Computed values

AlScN2 (C2/m), +3% biaxial strain in the (100) plane, other dimensions held / RS-DDH / calculated smallest direct gap 2.412 eV
ScGaN2 (P1) / hybrid DFT (HSE06) / calculated energy band gap 3.89 eV
Ga4AlAsP4 (R3m) / DFT (PBEsol) / polycrystalline shear wave velocity 3.489 km s⁻¹ / Debye temperature from elastic constants 420.1 K
SrLu2S4 (Fd-3m) / MACE-MPA-0 (machine-learned potential) / volume 27.3 Å³/atom
Li2BeGeSe4 (I-4) / DFT (PBEsol) / enthalpy of formation -0.79 eV atom⁻¹
Co7Au (Fm-3m) / PBEsol+SOC / total magnetic moment per atom 1.45 μB per atom
AlAs (P4_2/mnm) / GFN1-xTB (tight binding) / volume 22.9 Å³/atom [lab value: AlAs (F-43m): volume 22.67 Å³/atom (diffraction)]
NbMoAl (Imma) / DFT (PBEsol) / electrical resistivity at 300 K 45.3 uOhm cm